Calculated properties

According to MACE-MPA-0 (machine-learned potential), Cu1 O6 Sb1 Sr2 in Fm-3m (uniaxial [001] strain of +2%) has an average volume per atom of 12.9 Å3/atom. According to DFT (PBEsol), CuGaO2 (copper gallium oxide) in P3m1 has an average volume per atom of 11.9 Å3/atom. Experimentally, CuGaO2 (R-3m) has a volume of 11.32 Å³/atom (diffraction). At the r2SCAN meta-GGA level, ordered GeS0.5Se0.5 in P4/nmm shows an average volume per atom of 22.5 Å3/atom. At the r2SCAN meta-GGA level, rock-salt zinc sulfide shows an average volume per atom of 16.2 Å3/atom. Experiment gives ZnS (10-layer polytype, P63mc) a volume of 19.76 Å³/atom (diffraction). At the CHGNet 0.3.0+D3(BJ) (machine-learned potential) level, Bi1 Li1 O12 V4 in P-1 (at p = 10 GPa) shows an average volume per atom of 10.5 Å3/atom. According to PBEsol+D3(BJ), K2Cd3Te4 in P-43m (at 1 GPa) has an average volume per atom of 35.2 Å3/atom. At the DFT (PBEsol) level, Ir5Ni in P-6m2 shows an average volume per atom of 13.6 Å3/atom. At the DFT (PBE) level, BaCu2S3 in Cmcm shows an average volume per atom of 21.3 Å3/atom.